Computed values

We ran HISS on MnCo2B4 [#71] and found that its net magnetic moment is 0.6 μB/atom.
We ran HSE06 on MgSnN2 [#8] and found that its calculated band gap is 1.7 eV. Experimentally, MgSnN2 (alloy, Fm-3m) has a band gap of 2.3 eV.
When Ga3BP4 [I-42m] (at 3 GPa) is calculated with PBEsol, the volume is 17 Å³/atom.
We ran rVV10 on C2HI5 [Pnma] (at 1.5 GPa) and found that its mean electron effective mass is 0.53 m_e.
When YRh2GaGe [P4/nmm] (on the lattice of YRh2GaSi) is calculated with PBEsol, the density of states within about 0.2 eV of the Fermi level is 0.615 states/eV per atom, the shear modulus (Hill average) is 39.92 GPa, the Young's modulus (Hill average) is 111.3 GPa, the elastic constant C11 is 208.6 GPa, the elastic constant C12 is 154.3 GPa and the elastic constant C13 is 159.2 GPa.
When MgZn5S4Te2 [R3] is calculated with TASK, the median energy of the optical transitions is 7.122 eV.
When HgMn3Se3Te [#156] is calculated with r2SCAN (remark: not the ground state), the formation energy is -0.7 eV/atom.
We ran HISS on La2Au6Tl [P-3m1] and found that its lowest optical phonon at the zone centre (negative if imaginary) is 23.51 cm⁻¹.